Simulation summary

Calculations on V5CN4 (R-3m, #166) with LDA yield a computed bandgap of 0.00 eV.

Calculations on NbWO4 (P-6m2, #187) with PBEsol yield an electronic DOS in a window of about ±0.2 eV centered on the Fermi energy of 0.435 states/eV per atom.

Calculations on Cs4SeS4 (P-43m, #215) (+4.5% biaxial strain in the (111) plane) with PBEsol yield a computed bandgap of 1.48 eV.

With PBE+U, we obtain for Eu4TlAl (F-43m, #216) a lattice parameter a of 15.18 Å.

Calculations on MnFePd3Ni3 (P4mm) with rSCAN (remark: doubtful: it includes the strain energy of another functional's geometry) yield a formation energy per atom of -0.18 eV per atom.

With rev-vdW-DF2, we obtain for Ge2SbGaTe5 (P3m1, #156) a volume per atom of 28.3 Å3/atom.

With PW91, we obtain for SrAl4 (I4/mmm, #139) (+3% biaxial strain in the (110) plane) a volume per atom of 23.5 Å3/atom.

Calculations on TiO2 (Pnma, #62) with PBE yield a volume per atom of 17.0 Å3/atom. In the lab, TiO2 (P42/mnm) shows a volume of 10.39 Å³/atom (diffraction).

Calculations on ordered Zr0.5Ti0.5O2 (Pmma, #51) (-3% biaxial strain in the (001) plane) with rigid-ion Morse (force field) yield a volume per atom of 12.6 Å3/atom.

With revPBE, we obtain for LaCo2GeSi (I4mm, #107) (-0.75% biaxial strain in the (110) plane) an electronic DOS in a window of about ±0.2 eV centered on the Fermi energy of 0.817 states/eV per atom.

With PBE, we obtain for Ta2TiC3 (Immm, #71) an electronic DOS in a window of about ±0.2 eV centered on the Fermi energy of 0.310 states/eV per atom.

Calculations on ordered NiGe0.25Si0.75 (R3, #146) (-1% biaxial strain in the (11-20) plane) with MACE-MPA-0 (machine-learned potential) yield a volume per atom of 11.5 Å3/atom.

Calculations on Ta7W (Im-3m, #229) with PW91 yield an electronic DOS in a window of about ±0.2 eV centered on the Fermi energy of 1.234 states/eV per atom.

With PBE, we obtain for NbP (I4_1md, #109) a volume per atom of 16.0 Å3/atom.

With HSE06@PBE, we obtain for HgZnSnS4 (I-4, #82) (-4.5% uniaxial strain along [110]) a computed bandgap of 2.03 eV.

With LDA, we obtain for InBAsSb (R3m) a formation energy per atom of 0.15 eV per atom.